Calculated properties

CsGeI2Br (Pmmm) (+1.6% biaxial strain in the (001) plane) was studied in GGA-PBEsol, where its E_strain equals 2.517 meV/atom and its average of the two in-plane principal stresses (tension taken as positive) equals 0.677 GPa. Within GGA-PBE, Hf2ZrSnS8 (R3m) is found to have an atomic volume of 21 Å^3/atom. NiHgGe4 (P4/mmm, #123) (under 6 GPa pressure) was studied in GGA-PBE, where its density of electronic states g(E) within roughly 0.2 eV on either side of the Fermi level equals 0.509 states/eV per atom. Within GGA-PBE, zinc-blende SiC is found to have an atomic volume of 11 Å^3/atom. In the lab, it shows a volume of 10.35 Å³/atom (diffraction). Within r²SCAN, NiWO4 (P2/c) (spins alternating (001) planes) is found to have a net spin moment of 0.0 μB/atom. AgIn (Pm-3m, #221) was studied in PBEsol+D3(BJ), where its density of electronic states g(E) within roughly 0.2 eV on either side of the Fermi level equals 0.374 states/eV per atom, its single-crystal elastic constant C11 equals 80.85 GPa, its single-crystal elastic constant C12 equals 98.73 GPa and its single-crystal elastic constant C44 equals 7.30 GPa. Within GGA-PBEsol, AuCuSn2 (P-3m1, #164) is found to have a density of electronic states g(E) within roughly 0.2 eV on either side of the Fermi level of 0.325 states/eV per atom and an average vF of 11.52 10⁵ m/s. Hf2WC3 (I4/mmm) was studied in PET-OMat-S (machine-learned potential) (remark: without LO-TO splitting), where its ω_max(Γ) equals 675 cm⁻¹. Within RPBE, AgLiTa2O6 (R3, #146) (remark: doubtful: it includes the strain energy of another functional's geometry) is found to have a ΔHf of -2.2 eV/atom. PtCoSi2 (Pmc21) (-1.2% uniaxial strain along [100]) was studied in GGA-PBE, where its atomic volume equals 13 Å^3/atom. Within GGA-PBEsol, YGa2AlN4 (Pm, #6) is found to have an atomic volume of 13 Å^3/atom. ZrSe2 (P2_1/c, #14) was studied in PET-OMAD-S (machine-learned potential), where its incompressibility equals 57 GPa.